Computed values

[rev-vdW-DF2] Bi3GeSbTe7 (P3m1, no. 156), +2.4% uniaxial strain along [11-20], other dimensions held (remark: doubtful: the gap is so narrow that the bands may be inverted): CBM effective mass = 0.11 m_0
[r2SCAN meta-GGA] SrSnO3 (Pm-3m), at 20 GPa: CBM effective mass = 0.27 m_0
[DFT (PBE)] O4ScTa (C2/c, no. 15): volume per atom = 11 Å^3/atom
[DFT (PBEsol)] ordered W0.5Mo0.5O3 (P4/mmm, no. 123): unit cell dimension a = 3.798 Å, length of lattice vector c = 7.596 Å, mass density = 5.695 g/cc, mean nearest-neighbour distance = 1.897 Å
[EAM (force field)] Ni6TaW (P-6m2, no. 187): stiffness matrix element C11 = 198.5 GPa, stiffness matrix element C12 = 337.2 GPa, stiffness matrix element C13 = 117.3 GPa, stiffness matrix element C33 = 341.4 GPa, stiffness matrix element C44 = 40.01 GPa
[r2SCAN meta-GGA] Ti (Fm-3m, no. 225): volume per atom = 17 Å^3/atom; vs experiment: Ti (P63/mmc): volume 17.66 Å³/atom (diffraction)
[DFT (PBEsol)] HfS4Sn (Cmmm, no. 65): mass density = 5.226 g/cc, mean nearest-neighbour distance = 2.500 Å, unit cell dimension a = 8.454 Å, lattice parameter b = 8.589 Å, length of lattice vector c = 3.723 Å, mean S-site bond distance (CN = 3) = 2.531 Å
[SevenNet-0 (machine-learned potential)] L10 FeNi (P4/mmm, no. 123), +0.8% uniaxial strain along [001] (remark: without LO-TO splitting): highest-frequency Γ mode without LO–TO splitting = 282 cm-1
[DFT (PBEsol)] GeSe, 2D form, -1.5% biaxial strain in its plane: lowest ω_opt(Γ) (< 0 if imaginary) = 70.42 cm-1
[MACE-MPA-0 (machine-learned potential)] AlO4Ta (I41md, no. 109): volume per atom = 11 Å^3/atom; vs experiment: AlO4Ta (C2/m): volume 11.73 Å³/atom (diffraction)
[DFT (PBEsol)] CoFeNiPt (Pmmm, no. 47), +1.6% uniaxial strain along [001] (remark: doubtful): avg. transverse strain εT = -0.539 %
[DFT (PBE)] InSi (I-4m2, no. 119): DOS within ~0.2 eV of EF = 0.498 states/eV per atom, ⟨vF⟩ = 10.05 10⁵ m/s
[PBE+U] CoCsO9P3 (P1, no. 1): E_form = -2.5 eV per atom
[DFT (PBE)] wurtzite GaN (P63mc): computed Eg^dir = 1.714 eV; vs experiment: band gap 3.42 eV (direct)
[DFT (PBE)] Ti2CuAl (Cmmm), +3.6% uniaxial strain along [100]: DOS within ~0.2 eV of EF = 1.119 states/eV per atom, ⟨vF⟩ = 2.753 10⁵ m/s, energy difference ΔE with respect to the unstrained lattice = 4.967 meV per atom, uniaxial stress (+ tensile, − compressive) = 2.717 GPa
[HSE06 hybrid DFT] NaO5V2 (Pmmn, no. 59): net magnetic moment μ = 0.1 μB per atom
[DFT (PBE)] FePd (P63/mmc, no. 194), +2% biaxial strain in the (0001) plane, other dimensions held: computed band gap = 0.0 eV
[DFT (PBEsol)] HfO2 (P42/nmc, no. 137), +1% uniaxial strain along [001]: unit cell dimension a = 3.561 Å, length of lattice vector c = 5.196 Å, mass density = 10.61 g/cc, mean nearest-neighbour distance = 2.063 Å, minimum first-shell distance around Hf = 2.063 Å, longest Hf–neighbour distance in the first coordination sphere = 2.063 Å; vs experiment: unstrained HfO2 (tetragonal, P42/nmc): density 10.01 g/cm³ (theoretical density)
[PET-MAD-S 1.6 (machine-learned potential)] Ag2Ba2CS (P-6m2, no. 187) (remark: without LO-TO splitting): highest-frequency Γ mode without LO–TO splitting = 233 cm-1
[DFT (PBEsol)] AlBC2Na2 (P-6m2, no. 187): unit cell dimension a = 3.158 Å, length of lattice vector c = 8.667 Å, mass density = 2.392 g/cc, mean nearest-neighbour distance = 2.126 Å
[DFT (PBEsol)] Mo2O9W (P-3m1, no. 164), at 2.5 GPa: (V − V0)/V0 = -1.046 %
[DFT (PBE)] N2SiZn (P3m1, no. 156), at 9 GPa: (V − V0)/V0 = -4.671 %
[DFT (PBEsol)] BiHfKLaO6 (F-43m, no. 216), on the lattice of KLaHfFeO6 (remark: doubtful): DOS within ~0.2 eV of EF = 0.476 states/eV per atom
[DFT (PBEsol)] CuF8Na4Pd (P-1, no. 2), +2.4% biaxial strain in the (001) plane, other dimensions held: net magnetic moment μ = 0.1 μB per atom
[DFT (PBE)] T′-phase CuO4Pr2: net magnetic moment μ = 0.5 μB per atom
[DFT (PBEsol)] Bi2Se4Sn (Cmme, no. 67): volume per atom = 28 Å^3/atom
[MACE-MPA-0 (machine-learned potential)] ordered AlIn0.5Ga0.5O3 (P-6m2, no. 187): stiffness matrix element C11 = 245.7 GPa, stiffness matrix element C12 = 256.0 GPa, stiffness matrix element C13 = 81.00 GPa, stiffness matrix element C33 = 260.8 GPa, stiffness matrix element C44 = 79.21 GPa
[DFT (PBEsol)] GaInO3 (R32, no. 155), +1% biaxial strain in the (0001) plane, other dimensions held: CBM effective mass = 0.17 m_0
[DFT (PBE)] Bi2O5Pb2 (P21/c, no. 14) (remark: doubtful): lattice parameter b = 7.458 Å
[DFT (PBE)] LuAuSn (F-43m): DOS within ~0.2 eV of EF = 0.081 states/eV per atom, Voigt–Reuss–Hill shear modulus = 41.25 GPa, VRH-averaged elastic modulus E = 106.4 GPa, stiffness matrix element C11 = 128.4 GPa, stiffness matrix element C12 = 62.25 GPa, stiffness matrix element C44 = 47.82 GPa
[DFT (PBE)] BGa2P2Sb (P3m1, no. 156): DOS within ~0.2 eV of EF = 0.138 states/eV per atom
[DFT-LDA] PdSn4 (Ccce, no. 68), on the lattice of AuSn4: DOS within ~0.2 eV of EF = 0.409 states/eV per atom